Calculated properties

compound & space group & experimental value & theory & remark & formation enthalpy [eV atom⁻¹] \\
\hline
Ni2In3 & No. 71 & Ni2In3 (P-3m1): formation enthalpy = -104 kJ/mol, or -0.215 eV per atom (at 298 K) & r2SCAN & - & 0.04 \\
KNa3Cu2As2 & Pm & - & PBEsol & - & -0.31 \\
ordered Cs0.5K0.5AgO2 & No. 5 & - & HSE06 & - & -0.52 \\
Sr3Sc2O7 & I4/mmm & - & r2SCAN+rVV10 & - & -3.07 \\
NiAuO2 & No. 166 & - & WC & - & -0.62 \\
PdCaP & No. 194 & - & HSE06 & - & -1.11 \\
MgScMoO4 & Imma & - & HSE06 & - & -2.56 \\
AuAg2Sr & No. 160 & - & r2SCAN & - & -0.36 \\
AuKCsSb & No. 40 & - & r2SCAN-L & doubtful: it includes the strain energy of another functional's geometry & -0.58 \\
IrNiCu2 & P4mm & - & revTPSS & - & 0.08 \\
CaYAgTe3 & Cmcm & - & r2SCAN+SOC & - & -1.34 \\
zinc metagermanate & No. 167 & - & LDA & - & -1.78 \\
Ca2NiP & Amm2 & - & r2SCAN & - & -0.76 \\
ordered Rb0.5Li0.5CuBr2 & No. 23 & - & PBEsol & - & -1.03 \\
Rb3ScBr6 & R-3 & - & LAK & doubtful: it includes the strain energy of another functional's geometry & -2.15 \\
ZnBaSrN2 & No. 107 & - & SevenNet-l3i5 (machine-learned potential) & - & -0.51 \\